monoclinic CoP₄Si₂ [C2, monoclinic] was studied in DFT (r2SCAN), where its volume per atom equals 16.9 Å³/atom. Within r²SCAN+U+rVV10, orthorhombic FeO(OH) (iron oxyhydroxide) [Pmc2₁, orthorhombic] is found to have a volume per atom of 9.3 Å³/atom. When FeO(OH) (Cmc21) is measured, the volume is 9.32 Å³/atom (diffraction). Within DFT (r2SCAN), monoclinic As₄Pd [P2₁/c, monoclinic] is found to have a volume per atom of 20.4 Å³/atom. Within r²SCAN+U+rVV10, orthorhombic CrF₅ (chromium pentafluoride) [Pbcm, orthorhombic] is found to have a volume per atom of 12.9 Å³/atom. Within DFT (r2SCAN), tetragonal GeO₆W₂ [P4₂/mnm, tetragonal] is found to have a volume per atom of 10.5 Å³/atom. Within r²SCAN+rVV10, Sr12Pb4Po3Te13 [R3m] is found to have a volume per atom of 37.0 Å³/atom. Within r²SCAN+rVV10, Na3In3Sn5 [P-43m] is found to have a volume per atom of 29.1 Å³/atom. Within DFT (r2SCAN), triclinic BaCu₄N₂ [P-1, triclinic] is found to have a volume per atom of 15.0 Å³/atom. hexagonal La₂O₆TbTi [P-62m, hexagonal] was studied in r²SCAN+U, where its volume per atom equals 15.9 Å³/atom. monoclinic CaMoO₅Sr [P2₁, monoclinic] was studied in DFT (r2SCAN), where its volume per atom equals 14.0 Å³/atom. Within DFT (r2SCAN), Nb2V5MnSiB4 [P4cc] is found to have a volume per atom of 11.2 Å³/atom. Within r²SCAN+rVV10, monoclinic BiFSb [P2₁/m, monoclinic] is found to have a volume per atom of 25.9 Å³/atom. Within DFT (r2SCAN), cubic Fe₁₆Hf₃SbTi₄ [P-43m, cubic] is found to have a volume per atom of 13.9 Å³/atom. Au2RuTe3 [P-31m] was studied in r²SCAN+rVV10, where its volume per atom equals 22.8 Å³/atom. Within DFT (r2SCAN), tetragonal Ba₂LaNO₆Tc₂ [I4/mmm, tetragonal] is found to have a volume per atom of 14.3 Å³/atom. Within DFT (r2SCAN), Lu3O4 [Fd-3m] is found to have a volume per atom of 14.6 Å³/atom.